Formula	Space group	Case	experiment	Method	Remark	Result
Au3Cu2	R-3m	on the lattice of Pd3Cu2	-	r2SCAN meta-GGA	-	elastic stiffness constant C33 370.7 GPa; elastic stiffness constant C44 36.19 GPa; Poisson's ratio νH in the Hill approximation 0.408; longitudinal sound velocity vl (polycrystalline) 4.529 km s⁻¹; polycrystalline shear wave velocity 1.785 km s⁻¹; Debye characteristic temperature from elastic data 251.7 K
CuNi2Co7	P3m1	-	-	mBEEF	-	density of electronic states g(E) within roughly 0.2 eV on either side of the Fermi level 0.655 states/eV per atom; spin polarization near EF -59.98 %; maximum local spin moment 1.836 μB
AlAgGeO4	C2	-	-	MACE-MPA-0 (machine-learned potential)	-	E_form -1.9 eV per atom
AlGaN2	Cm	-	-	PET-MAD-S 1.6 (machine-learned potential)	-	mean atomic volume 11 Å^3/atom
SnZnGePAs	P1	under biaxial strain of -1% in the (001) plane	-	HSE06 hybrid DFT	-	calculated minimum vertical band gap 0.673 eV
Tl2CaSe2O8	R-3m	-	-	SevenNet-0 (machine-learned potential)	doubtful: the cell is unstable against strain in DFT	elastic stiffness constant C44 1.22 GPa; Poisson's ratio νH in the Hill approximation 0.399; longitudinal sound velocity vl (polycrystalline) 1.822 km s⁻¹; polycrystalline shear wave velocity 0.747 km s⁻¹; Debye characteristic temperature from elastic data 96.32 K
WC-type MoN	-	-	MoN (P63mc): volume = 10.01 Å³/atom (diffraction)	MS2	-	mean atomic volume 10 Å^3/atom
Cd6HgZn3S2Te8	P1	-	-	HSE06 hybrid DFT	-	mean atomic volume 31 Å^3/atom
Hf2PbBaO6	Pmm2	-	-	GW (G0W0 from PBE)	-	calculated minimum vertical band gap 4.577 eV
Cr2Ni3	I4/mmm	-	-	DFT (PBEsol)	-	density of electronic states g(E) within roughly 0.2 eV on either side of the Fermi level 1.255 states/eV per atom
wurtzite MnS	-	up-up-down-down magnetic structure	-	HSE06 hybrid DFT	-	magnetic moment 0.0 μB/atom
InHgTeI	P3m1	-	-	rVV10	-	elastic stiffness constant C13 16.16 GPa; elastic stiffness constant C33 32.26 GPa; elastic stiffness constant C44 11.05 GPa; Poisson's ratio νH in the Hill approximation 0.303
Pd2W3	I4/mmm	-	-	DFT-LDA	-	density of electronic states g(E) within roughly 0.2 eV on either side of the Fermi level 0.750 states/eV per atom
Ir5Ta4As5	I-4	-	-	MACE-MPA-0+D3(BJ) (machine-learned potential)	-	E_form -0.2 eV per atom
Al7Mo6	R-3m	-	-	HSE06 hybrid DFT	-	calculated VBM–CBM gap 0.0 eV
W2AgLaO8	I-4	under uniaxial strain of +1% in the [110] direction	-	HSE06 hybrid DFT	-	calculated minimum vertical band gap 4.760 eV; strain energy per atom 0.301 meV atom⁻¹; axial stress under uniaxial loading (tensile positive) 0.795 GPa
HfSeTe	P3m1	-	-	r2SCAN+rVV10	-	volumetric mass density 7.598 g/cc; average nearest-neighbor distance 2.740 Å; lattice parameter a 3.863 Å; lattice parameter c 6.511 Å; average distance from the Hf site to its 6 nearest neighbors 2.776 Å
MgLa2CoC	P4/mmm	-	-	MACE-MPA-0 (machine-learned potential)	-	E_form -0.2 eV per atom
MAX-phase GaCr2N	-	-	-	DFT (PBEsol)	-	E_form -0.4 eV per atom
Sn5Ba	P6/mmm	-	-	DFT (PBEsol)	without LO-TO splitting	highest-frequency Γ mode without LO–TO splitting 131 1/cm
Hg2BeSeTe2	Imm2	-	-	SevenNet-0+D3(BJ) (machine-learned potential)	doubtful: it relaxed to a cell whose proportions differ from the given one's by over 8%; without LO-TO splitting	highest-frequency Γ mode without LO–TO splitting 451 1/cm
stannite-type ZnCu2GeSe4	-	at 2 GPa	ZnCu2GeSe4 (I-4) at ambient pressure: band gap = 1.38 eV (powder, diffuse reflectance)	HSEsol	-	calculated minimum vertical band gap 0.845 eV
Co6Hf2C	Fm-3m	-	-	r2SCAN meta-GGA	-	minimum optical phonon frequency ω_min at the Γ point (imaginary modes negative) 100.1 1/cm
MoSbF6	R-3	with the lattice vectors of MoBiF6	-	MGGAC	-	calculated VBM–CBM gap 2.7 eV
BiSrBaSbO6	F-43m	-	-	MS-PBEl	-	E_form -1.9 eV per atom
AgNi6Ir	P4/mmm	-	-	HSE12	-	magnetic moment 0.8 μB/atom
MoAlO2	R-3m	at 8 GPa	-	HSE06 hybrid DFT	-	calculated VBM–CBM gap 0.0 eV
Zr3Hf2Se4Te6	Cm	-	-	r2SCAN+D3(BJ)	-	shortest Hf–neighbor distance in the first coordination shell 2.665 Å; longest Hf–neighbour distance in the first coordination sphere 2.922 Å
Ni2La3O6	I4/mmm	-	a = 3.969, c = 19.315 Å (298 K, diffraction)	r2SCAN meta-GGA	-	lattice parameter a 3.931 Å; lattice parameter c 19.55 Å; volumetric mass density 6.928 g/cc; average nearest-neighbor distance 2.161 Å
C5FeO5	C2/c	under biaxial strain of +1% in the (001) plane	-	HSE06+D3	-	calculated VBM–CBM gap 4.9 eV
InAuZr	P-42m	-	-	PET-OMAD-S (machine-learned potential)	-	E_form -0.3 eV per atom
CdPb4Se3Te2	Cm	-	-	r2SCAN meta-GGA	-	hole conductivity effective mass (directional harmonic mean) 0.198 m0; shear modulus (VRH average) 21.44 GPa; Young's modulus (Voigt–Reuss–Hill average) 56.06 GPa; Poisson's ratio νH in the Hill approximation 0.307; longitudinal sound velocity vl (polycrystalline) 3.127 km s⁻¹